DFT results

At the GLLB-SC level, Cd₂Zn₂SeS₃ in C2, No. 5 shows a directionally averaged hole effective mass (harmonic mean) of 0.360 m_e.

At the GW (G₀W₀@PBE) level, KLiTe in P4/nmm shows a calculated band gap of 3.87 eV.

According to PBEsol, Ti2PtIn in P4/mmm (remark: without LO-TO splitting) has an ω_max(Γ) of 292 cm^-1.

Experimentally, YAlO3 (P63/mmc) has a volume of 12.34 Å³/atom (diffraction). According to r2SCAN, YAlO₃ (yttrium orthoaluminate) in Imma, No. 74 has a volume of 10.1 Å3/atom.

According to PBEsol, Ag2GeS2Te in Cmc21 (+1.5% shear strain between [010] and [001]) (remark: without LO-TO splitting) has an ω_max(Γ) of 384 cm^-1.

At the r2SCAN level, ZrNi5 in Cmmm (-0.8% uniaxial strain along [010]) shows an average DOS within approximately ±0.2 eV of the Fermi level of 0.970 states/eV per atom, a total energy per atom referenced to zero strain of 0.207 meV per atom and a tension-positive uniaxial stress of -0.980 GPa.

At the r2SCAN+rVV10 level, B₄P₃N in Imm2, No. 44 (+1% (010) biaxial strain) shows a total energy per atom referenced to zero strain of 5.374 meV per atom and a direction-averaged in-plane stress σip (positive for tension) of 5.713 GPa.

According to r2SCAN, Ge₂BiSbSe₅ in Cm, No. 8 has a lowest optical phonon frequency at Γ (imaginary shown as negative) of -71.65 cm^-1.

At the PBEsol level, CsRbV₂N₄ in F4̄3m, No. 216 shows a formation energy per atom of -0.87 eV/atom.

At the HISS level, BeCd4Se5 in I-4 (on the lattice of BeHg4Se5) shows a calculated min. direct gap of 2.265 eV.

According to PBEsol, Cs3NbO4 in Imm2 has a lowest optical phonon frequency at Γ (imaginary shown as negative) of -45.41 cm^-1.

At the r2SCAN level, Mg₃PtAu₂ in P4/mmm, No. 123 shows an electron-phonon resistivity at 300 K of 6.8 micro-ohm cm.

According to MACE-MPA-0 (machine-learned potential), V₄NiGa in Cmmm, No. 65 (remark: without LO-TO splitting) has an ω_max(Γ) of 234 cm^-1.

At the PET-OMat-S (machine-learned potential) level, CrMoAu₁₀ in C2/m, No. 12 shows a Hill shear modulus of 32.30 GPa, an E_Hill of 87.20 GPa, an ω_max(Γ) of the simulation cell of 178.3 cm^-1, a ΔH_mix relative to CrAu₅ (C2/m) and MoAu₅ (C2/m) of 7.009 meV per atom, an isotropic Poisson ratio (VRH) of 0.350 and a polycrystalline longitudinal elastic wave velocity vl of 2.875 km/s.

At the r2SCAN level, CsC₂O₂ in C2/m, No. 12 (uniaxial strain ε = -2.4% along [010]) (remark: without LO-TO splitting) shows an ω_max(Γ) of 1791 cm^-1.

According to r2SCAN, AuPbAs in P3m1, No. 156 (keeping the AuSnAs lattice) has an average DOS within approximately ±0.2 eV of the Fermi level of 0.446 states/eV per atom and a mean Fermi speed of 10.06 10⁵ m/s.